We ran r²SCAN+D4 on a (0001)-oriented surface of lutetium sulfide (Lu₂S₃) (R3̄c, rhombohedral) (12.0 Å thin film) (remark: doubtful: it includes the strain energy of another functional's geometry) and found that its surface energy σ is 0.5 J/m^2.
When Hf₃O₈V (Cm, monoclinic) is calculated with WC, the maximum site-projected spin moment is 0.964 μ_B.
Experiment gives MgZn3O4 (alloy, P63mc) a band gap of 3.83 eV (film, optical absorption). When N substituting for O (next to 2 Mg and 4 Zn) in MgZn3O4 (Pm-3m) (1 in 16) is calculated with DFT (r2SCAN), the calculated maximum gap around the Fermi energy is 1.602 eV and the calculated highest occupied to lowest unoccupied eigenvalue gap is 0.000 eV.
We ran DFT (LDA) on substitutional Pb on the Ga site (PbGa) in ordered Ga₀.₅Al₀.₅ (R3̄m, rhombohedral) (substitution level 1/25) (remark: doubtful: it includes the strain energy of another functional's geometry) and found that its substitutional energy is 0.9 eV.
We ran DFT (LDA) on neutral vanadium on the Ta site in NTaV (P4/nmm, tetragonal) (calculated in a cell of 24 atoms) and found that its electronic DOS in a window of about ±0.4 eV centered on the Fermi energy is 0.536 states/eV per atom.
We ran vdW-DF on MoS₄V (P6̄m2, hexagonal) and found that its electronic DOS in a window of about ±0.4 eV centered on the Fermi energy is 0.289 states/eV per atom, its spin polarization near the Fermi level is -19.22 % and its maximum site-projected spin moment is 0.673 μ_B.
We ran DFT (LDA) on a 2D sheet of Hf₂Se₅TeZr (Cm, monoclinic) (2 ML) (remark: doubtful) and found that its work function φ is 5.3 eV.
When ordered In₀.₇₅Ga₀.₂₅N (P3m1, trigonal) is calculated with HSE06+D3(BJ), the calculated maximum gap around the Fermi energy is 1.030 eV and the calculated highest occupied to lowest unoccupied eigenvalue gap is 1.030 eV.